Calculated properties

[r2SCAN meta-GGA] SnGe8C3 [Pmm2, #25]: volume per atom = 18.1 Å³ per atom
[r2SCAN meta-GGA] SrSi2 [P-3m1, #164]: elastic stiffness coefficient c33 = 76.13 GPa, elastic stiffness coefficient c44 = 47.06 GPa, largest normal-mode wavenumber at the simulation cell's Brillouin-zone center = 418.5 cm-1, ν (Hill average) = 0.234, longitudinal wave velocity of the polycrystalline aggregate = 5.759 km/s, polycrystalline transverse sound velocity = 3.395 km/s
[EAM (force field)] MoNi5 [Cmmm, #65]: lowest zone-centre optic mode frequency (negative when imaginary) = 164.6 cm-1
[r2SCAN meta-GGA] RbCdPO4 [I-4, #82] (remark: doubtful): directional harmonic mean hole mass ⟨1/m_h*⟩⁻¹ = 5.674 m_e
[mTASK] BaCoCu2O4 [P4/mmm, #123]: D(E) averaged from about 0.2 eV below to about 0.2 eV above E_F = 0.278 states/eV per atom, spin polarization around the Fermi energy = 50.68 %, maximum spin magnetic moment on a single atom = 2.193 Bohr magnetons
[r2SCAN+SOC] Ti3VC2N2 [Cmmm, #65]: D(E) averaged from about 0.2 eV below to about 0.2 eV above E_F = 0.441 states/eV per atom
[r2SCAN meta-GGA] In5Al2P4As3 [R3m, #160], +1.6% biaxial strain parallel to (0001): lowest zone-centre optic mode frequency (negative when imaginary) = 30.88 cm-1
[DFT (PBEsol)] Ca3La2 [R-3m, #166], external pressure of 4 GPa: volume per atom = 32.7 Å³ per atom
[DFT (PBEsol)] CaLaTeSe [R3m, #160]: D(E) averaged from about 0.2 eV below to about 0.2 eV above E_F = 0.451 states/eV per atom, average Fermi velocity = 5.025 10⁵ m/s, G_VRH = 29.99 GPa, isotropic Young's modulus in the Voigt–Reuss–Hill (VRH) scheme = 76.27 GPa, elastic stiffness coefficient c11 = 93.48 GPa, elastic stiffness coefficient c12 = 28.44 GPa
[r2SCAN meta-GGA] TaRu5Si4 [P4/mmm, #123], external pressure of 4 GPa: a = 2.899 Å, lattice parameter c = 15.24 Å, ρ = 10.35 g/cm^3, mean nearest-neighbour distance = 2.504 Å, minimum distance from Si to its nearest neighbors = 2.447 Å, maximum first-shell Si–neighbour separation r_max = 2.560 Å
[DFT-LDA] ZnSn5 [Cmmm, #65] (remark: doubtful: it relaxed to a cell whose proportions differ from the given one's by over 8%; without LO-TO splitting): highest-frequency Γ mode without LO–TO splitting = 141 cm-1
[WC] LiInTe2 [P3m1, #156]: conduction-band effective mass = 0.33 m_e
[WC] KRbLaSbSe4 [P2/m, #10] (remark: doubtful: it includes the strain energy of another functional's geometry): formation energy per atom = -1.23 eV/atom
[MACE-MPA-0 (machine-learned potential)] BaSc2O2 [I4/mmm, #139]: volume per atom = 25.1 Å³ per atom
[DSH] O1-NiO2: theoretical smallest direct gap = 2.812 eV
[DFT (PBEsol)] CaYNi2 [P4/mmm], on the lattice of CaYPt2 (remark: without LO-TO splitting): highest-frequency Γ mode without LO–TO splitting = 196 cm-1
[PET-MAD-S 1.6 (machine-learned potential)] BaNb2O6 [C2/m]: volume per atom = 15.7 Å³ per atom; vs measured: BaNb2O6 (P21/c): volume 13.86 Å³/atom (diffraction)
[WC] Ba2CaSnSe4 [P2/m, #10]: theoretical bandgap = 1.52 eV
[DFT (PBEsol)] TiPdCuGa [F-43m, #216] (remark: without LO-TO splitting): highest-frequency Γ mode without LO–TO splitting = 229 cm-1
[DFT (PBEsol)] In3Ga2Al2P7 [R3m, #160]: formation energy per atom = -0.34 eV/atom
[PET-OMat-S (machine-learned potential)] ordered Al0.8Ga0.2P0.8As0.2 [Imm2, #44]: lowest zone-centre optic mode frequency (negative when imaginary) = 77.40 cm-1
[DFT (PBEsol)] PtPdCu6 [P4/mmm, #123]: lowest zone-centre optic mode frequency (negative when imaginary) = 99.85 cm-1, 300 K lattice-scattering resistivity in the basal plane = 3.254 μΩ·cm, c-axis electron-phonon resistivity at room temperature = 3.190 μΩ·cm, electron-phonon coupling constant λ = 0.120, electronic mean free path ℓ at room temperature = 29.04 nm
[DFT (PBEsol)] NiBiTe [Pmn21, #31]: volume per atom = 22.6 Å³ per atom
[HSE06 hybrid DFT] ordered Mo0.75W0.25N2 [P-6m2, #187]: compression modulus = 380 GPa